Computed values

crystal; space group; system; theory; remark; result; measured
Ba2SiTeSe3; P21/m; -; OFR2; -; calculated VBM–CBM gap 2.03 eV; -
Pt2NiAgTi8; P2/m; -; PBEsol; -; "ρ_calc 8.475 g/cc; mean distance to the closest neighbouring atom 2.697 Å; a 5.625 Å; b 3.866 Å; lattice constant c 8.905 Å; lattice parameter β (conventional cell) 108.1 °"; -
ZrO2; P42/nmc; +2.25% shear strain between [100] and [001]; DSH; -; calculated VBM–CBM gap 6.57 eV; unstrained ZrO2 (tetragonal, P42/nmc): band gap = 5.8 eV
Sr5CaAl4; P4/mmm; -; PBEsol; -; DOS within ~0.2 eV of EF 0.750 states/eV per atom; -
UCo4Sn; F-43m; uniaxial strain ε = +1% along [111]; r2SCAN; -; average volume per atom 13.7 A^3/atom; -
La2YIn3Te6; C2/m; -; SevenNet-0 (machine-learned potential); -; lowest optical-branch frequency at the BZ center (negative for an imaginary mode) 18.09 cm⁻¹; -
MgZn5Se4Te2; P31m; -; SevenNet-l3i5 (machine-learned potential); -; lowest optical-branch frequency at the BZ center (negative for an imaginary mode) 45.27 cm⁻¹; -
Sb2InSn; P4/mmm; -2% (001) biaxial strain; r2SCAN; -; average volume per atom 27.5 A^3/atom; -
PrPd2In; Fm-3m; same cell size and shape as PrAg2In; OFR2; -; "DOS within ~0.2 eV of EF 2.170 states/eV per atom; mean carrier speed at the Fermi energy 1.750 10⁵ m/s; spin polarisation in the vicinity of the Fermi level 72.81 %; maximum atom-resolved spin moment 1.937 μB"; -
In5N2As3; R3m; -; PET-OMat-S (machine-learned potential); without LO-TO splitting; top zone-centre optical mode 489 cm⁻¹; -
BaCa2MgSi2O8; P-3m1; -; r2SCAN; -; average volume per atom 12.4 A^3/atom; BaCa2MgSi2O8 (P-3): volume = 12.38 Å³/atom (diffraction)
WCo4Rh4; Cm; +1% (100) biaxial strain; PBEsol; -; average volume per atom 12.5 A^3/atom; -
TaCu3; P6_3/mmc; -; LDA; -; calculated VBM–CBM gap 0.00 eV; -
In8Pb3; C2/m; -; r2SCAN; doubtful: the k-mesh, or the interpolation on it, may be too coarse; DOS within ~0.4 eV of EF 0.415 states/eV per atom; -
TaMoN; P4/nmm; -; PET-OMat-S (machine-learned potential); -; "elastic modulus C44 128.5 GPa; ν (Hill average) 0.277; longitudinal sound velocity vl (polycrystalline) 6.316 km/s; polycrystalline transverse sound velocity 3.506 km/s; elastic Debye temperature θD 500.6 K"; -
TiIrCuIn; F-43m; -; LDA; -; "DOS within ~0.2 eV of EF 0.835 states/eV per atom; mean carrier speed at the Fermi energy 2.906 10⁵ m/s"; -